EuPb3 in Pm-3m / r2SCAN / bulk modulus: 43 GPa
MoVP2 in P6_3/mmc / r2SCAN / bulk modulus: 204 GPa
FePt2Cu in P4/mmm / r2SCAN / bulk modulus: 221 GPa
Mo2BH in I4/mcm / r2SCAN / bulk modulus: 295 GPa
Al6VTi in P4/mmm / r2SCAN / bulk modulus: 123 GPa
KGdPdO3 in C2/m / r2SCAN / bulk modulus: 86 GPa
Pt2TlSe3 in P-3m1 / r2SCAN+rVV10 / bulk modulus: 42 GPa
TlC3F in P-3m1 / r2SCAN+rVV10 / bulk modulus: 65 GPa
Yb4CaO5 in I4/m, no spin / r2SCAN / bulk modulus: 128 GPa
Pd2Sb in Pnma / r2SCAN / bulk modulus: 126 GPa
Tl4YAgTe4 in P21/m / r2SCAN+rVV10 / bulk modulus: 27 GPa
wolframite-type MgWO4 in P2/c / r2SCAN+U / bulk modulus: 150 GPa [lab value: bulk modulus 144 GPa (single crystal, high-pressure single-crystal diffraction of Macavei and Schulz)]